Calculated properties

With DFT-r2SCAN, we obtain for VMoSi3Ge [Cm] (+3% biaxial strain in the (100) plane) a N(E) within ~0.2 eV of EF of 0.355 states/eV per atom, a total energy per atom referenced to zero strain of 29.29 meV per atom and a ⟨σ∥⟩ (tension positive) of 11.01 GPa.
Calculations on MnCo3 [R-3m] with optB86b-vdW (remark: doubtful: it includes the strain energy of another functional's geometry) yield a heat of formation of 0.2 eV atom⁻¹.
With DFT-PBEsol, we obtain for Zn2ScGa3O8 [R-3m] a Debye temperature ΘD from the average sound velocity of 552.0 K.
With PET-OMat-S (machine-learned potential), we obtain for chalcopyrite copper gallium telluride (uniaxial [100] strain of +2%) (remark: without LO-TO splitting) a highest phonon wavenumber at q = 0 (without LO–TO splitting) of 194 cm^-1.
Experiment gives AgCuZnSnSe4 (alloy, I-4) a band gap of 1.12 eV (film). With DFT-HSE06, we obtain for kesterite AgCuZnSnSe4 a calculated E_gap of 0.8 eV.
Calculations on InGa5Al2P8 [R3m] with DFT-PBEsol yield an elastic constant C13 of 41.82 GPa, an elastic constant C33 of 166.6 GPa, an elastic constant C44 of 41.60 GPa, a ν_VRH of 0.259, an empirically estimated Vickers hardness of 7.150 GPa and a polycrystalline longitudinal sound velocity of 6.176 km/s.
Calculations on Sc2AlN [P6_3/mmc] with DFT-PBEsol yield a cell volume per atom of 16 Å³ per atom.
With AM05, we obtain for YTeF [R-3m] a calculated smallest valence-to-conduction band gap at the same k-point of 0.917 eV.
With DFT-PBEsol, we obtain for K3Cl2Br [P-3m1] a heat of formation of -2.0 eV atom⁻¹.
As measured, Ba3As2 (phase not stated) has a density of 4.1 g/cm³ (288 K). With DFT-PBEsol, we obtain for Ba3As2 (barium arsenide) [P-3m1] a theoretical density of 5.106 g cm⁻³, a ⟨dNN⟩ of 3.306 Å, a unit-cell edge length a of 5.537 Å, a lattice parameter c of 6.881 Å and a mean radius of the first coordination shell around the barium site of 3.380 Å.
With DFT-PBEsol, we obtain for Ca2Mg4Pd3Pt [Amm2] a bulk modulus K of 69 GPa.
With DFT-PBEsol, we obtain for LiCuAl2Se4 [I-42m] a GH of 23.11 GPa, a polycrystalline Young's modulus (Hill) of 60.98 GPa, an elastic constant C11 of 76.10 GPa, an elastic constant C12 of 50.30 GPa and an elastic constant C13 of 44.25 GPa.
With SCAN+rVV10, we obtain for Mg2PtZn [Fm-3m] a calculated E_gap of 0.0 eV.
Calculations on Ni3Co2Cu [P-3m1] with PBEsol+SOC yield a N(E) within ~0.2 eV of EF of 1.716 states/eV per atom, a maximum site-projected spin moment of 1.754 μB and a maximum absolute m_orb over all atomic sites of 0.113 μB.
Calculations on SnGe [P-3m1] ((0001) in-plane biaxial strain of +1.6%) with DFT-HSE06 yield a N(E) within ~0.2 eV of EF of 0.111 states/eV per atom.
Calculations on Ca4SOF4 [C2/m] with DFT (LDA) yield a calculated E_gap of 4.1 eV.